Calculated properties

compound & space group & functional & result & experimental value \\
\hline
VCl4 & P-1 & r2SCAN+U+rVV10 shifted to the HSE06 gap & calculated energy difference ΔE (absorption onset minus band gap) 0.15 eV; direct-transition absorption onset at α = 10 × 10⁴ cm⁻¹ 3.34 eV; absorption coefficient at 589 nm from direct transitions 0.00 per μm; theoretical maximum power conversion efficiency of a 0.5 μm thick solar cell from direct absorption 10.5 % & - \\
monoclinic Hf$_{4}$N$_{3}$ & C2/m & r²SCAN & optical reflectivity R at 450 nm 40 %; optical reflectivity R at 550 nm 47 %; optical reflectivity R at 633 nm 49 %; optical reflectivity R at 650 nm 49 % & - \\
orthorhombic Ag$_{2}$Cr$_{3}$NbS$_{8}$ & P222$_{1}$ & r²SCAN & ⟨q$_{Bader}$⟩(Ag) 0.49 e; ⟨q$_{Bader}$⟩(Cr) 1.41 e; ⟨q$_{Bader}$⟩(Nb) 2.09 e; ⟨q$_{Bader}$⟩(S) -0.91 e & - \\
rhombohedral lanthanum tungsten nitride & - & HSE & calculated smallest valence-to-conduction band separation at the same k-point 2.26 eV; calculated band-gap energy (incl. SOC) 1.94 eV; calculated smallest same-k valence-to-conduction gap with SOC 2.18 eV & smallest direct gap 2.2 eV (powder), band gap 1.2 eV (powder) \\
orthorhombic CsMgPuS$_{3}$ & Cmcm & r2SCAN+rVV10 & absolute value of the spin moment μ$_{S}$ at the Pu site (SOC included) 4.56 Bohr magnetons & - \\
barium monoferrite (BaFe$_{2}$S$_{4}$) & - & r²SCAN & largest spin magnetic moment in an atom-centered sphere 3.16 Bohr magnetons & - \\
monoclinic C$_{10}$H$_{10}$FeN$_{12}$O$_{2}$ & P2$_{1}$/c & r2SCAN+rVV10 shifted to the HSE06 gap & calculated energy difference ΔE (absorption onset minus band gap) 0.15 eV; direct-transition absorption onset at α = 10 × 10⁴ cm⁻¹ 3.01 eV; absorption coefficient at 589 nm from direct transitions 0.00 per μm; theoretical maximum power conversion efficiency of a 0.5 μm thick solar cell from direct absorption 7.2 % & - \\
monoclinic Pb$_{2}$TiO(AsO$_{4}$)$_{2}$ & P2$_{1}$/c & r²SCAN & formation enthalpy -1.8 eV atom⁻¹ & - \\